We ran WC on zinc blende BeO (+1.5% biaxial strain in the (001) plane) and found that its atomic volume is 7.1 Å^3/atom. In the lab, unstrained BeO (P63mc) shows a volume of 6.90 Å³/atom (diffraction). When Hf4Ti4BiAsSb2 [Amm2, No. 38] is calculated with HSE03, the atomic volume is 19.7 Å^3/atom. When YGaV2O8 [I-4, No. 82] is calculated with GGA-PBEsol, the atomic volume is 10.7 Å^3/atom. We ran MACE-MPA-0 (machine-learned potential) on MnInSn [I4mm, No. 107] and found that its atomic volume is 21.8 Å^3/atom.